MgLu2Ga (space group Fm-3m), constrained to the MgLu2Al lattice by r²SCAN+rVV10 → density of states within about 0.2 eV of the Fermi level 0.557 states/eV per atom, mean Fermi velocity 4.548 10⁵ m/s, shear modulus (Hill average) 33.35 GPa, Young's modulus (Hill average) 83.62 GPa, elastic constant C11 72.94 GPa, elastic constant C12 48.44 GPa
hcp Pd (space group P63/mmc) by DFT-r2SCAN → volume 15.0 Å³ per atom [experiment: Pd (Fm-3m): volume = 14.71 Å³/atom (diffraction)]
CrMnTe2 (space group Pnnm), (001)-plane biaxial strain: +1.5% by DFT (LDA) → volume 19.3 Å³ per atom
Mo3VS4Se4 (space group P3m1) by PBE+D3(BJ) → lattice constant a 3.212 Å, lattice constant c 24.63 Å, density 5.908 g/cm³, mean distance to the nearest neighbour 2.429 Å, shortest distance from Mo to its first shell of neighbours 2.402 Å, longest distance from Mo to its first shell of neighbours 2.524 Å
TiPtSe4 (space group P2/m), under 2 GPa pressure by r²SCAN+D3(BJ) → lattice constant a 5.691 Å, lattice constant b 3.626 Å, lattice constant c 6.059 Å, density 7.426 g/cm³, mean distance to the nearest neighbour 2.522 Å, shortest distance from Pt to its first shell of neighbours 2.508 Å
IrCu (space group R-3m), initial space group C2/m by DFT-PBEsol → formation energy 0.10 eV per atom
rock-salt TiN (space group Fm-3m) by revPBE → density of states within about 0.2 eV of the Fermi level 0.408 states/eV per atom, mean Fermi velocity 7.226 10⁵ m/s
Cd2SSe (space group Amm2) by r²SCAN+rVV10 → density 5.992 g/cm³, mean distance to the nearest neighbour 2.680 Å, lattice constant a 3.872 Å, lattice constant b 3.806 Å, lattice constant c 12.63 Å, mean distance from the Cd site to its 5 nearest neighbours 2.734 Å
ordered NbAs0.5P0.5 (space group Cm) by DFT-PBE → volume 16.8 Å³ per atom
Ga3Al3As5Sb (space group Cm) by MACE-MPA-0+D3(BJ) (machine-learned potential) → formation energy -0.31 eV per atom
K3LaBr6 (space group Fm-3m) by DFT-r2SCAN → volume 43.1 Å³ per atom
InAl2AsSb2 (space group Cm) by DFT (LDA) → formation energy -0.23 eV per atom
Al7As3Sb4 (space group Cm) by DFT-r2SCAN → hole mass (harmonic mean over directions) 0.326 m_e
H2CoO2 (space group P-3m1), -1.5% (0001) biaxial strain, out-of-plane dimension fixed by rev-vdW-DF2 (remark: doubtful: the average over energy may be far from the value at the Fermi level itself, and can even change the other way) → density of states within about 0.2 eV of the Fermi level 0.843 states/eV per atom
In3GaPAs3 (space group Pmm2) by PBE+D3 → volume 26.9 Å³ per atom
ordered W0.5Mo0.5O3 (space group Fm-3m), (001)-plane biaxial strain: -2.4% by DFT-r2SCAN → volume 13.1 Å³ per atom
Al2Sn (space group I4/mmm), on the lattice of Al2Pb by DFT-r2SCAN → mean Fermi velocity 12.65 10⁵ m/s
HfNbP2 (space group P-6m2), uniaxial [1-100] strain of +1.5%, laterally clamped by DFT-PBEsol → mean distance to the nearest neighbour 2.525 Å, shortest distance from P to its first shell of neighbours 2.469 Å, longest distance from P to its first shell of neighbours 2.672 Å
InAl3As4 (space group Cm), -2% uniaxial strain along [001] by DFT-PBEsol → volume 23.9 Å³ per atom
WMo2S6, atomically thin sheet, under an in-plane biaxial strain of +2.4% by RPBE+SOC → electron affinity 4.57 eV
CSi3 (space group P-4m2), shear strain of +4.5% between the [100] and [001] directions by DFT-r2SCAN → density of states at the Fermi level 0.077 states/eV per atom
W6C5 (space group C2/m) by DFT (LDA) → shortest distance from W to its first shell of neighbours 2.112 Å, longest distance from W to its first shell of neighbours 2.265 Å
Ge3Si3N8 (space group R3) by PET-OMat-S (machine-learned potential) → volume 10.7 Å³ per atom
SnO2 (space group P42/nmc) by mBJ → theoretical band gap 2.67 eV [experiment: SnO2 (phase not stated): band gap = 3.6 eV (macroscopic bulk)]
BaSrHf2O6 (space group P4/mmm), +2% biaxial strain in the (001) plane by DFT-PBE → volume 15.1 Å³ per atom
YInO3 (space group R32) by SevenNet-0 (machine-learned potential) → formation energy -2.56 eV per atom
Bi3SbSe3Te3 (space group Cm), (001)-plane biaxial strain: +1% by GFN1-xTB (tight binding) → energy relative to the unstrained cell 0.893 meV/atom, mean in-plane stress, positive in tension 0.504 GPa
Sc4AlGaN6 (space group P4/nmm), +1.5% (100) biaxial strain, out-of-plane dimension fixed by DFT-PBEsol → energy relative to the unstrained cell 7.467 meV/atom, mean in-plane stress, positive in tension 7.579 GPa
La4Ti3O12 (space group R-3), -0.75% biaxial strain in the (0001) plane by DFT-PBEsol → volume 12.0 Å³ per atom [experiment: unstrained La4Ti3O12 (R-3): volume = 12.33 Å³/atom (diffraction)]
PtTe2, atomically thin sheet by DFT-HSE06 → theoretical smallest direct gap 1.531 eV
zinc-blende Si0.5Ge0.5 by SCAN → volume 21.3 Å³ per atom
BaPbZr2O6 (space group Pmm2), +1.6% uniaxial strain along [001] by MACE-MPA-0 (machine-learned potential) → energy relative to the unstrained cell 1.591 meV/atom, uniaxial stress, positive in tension 1.904 GPa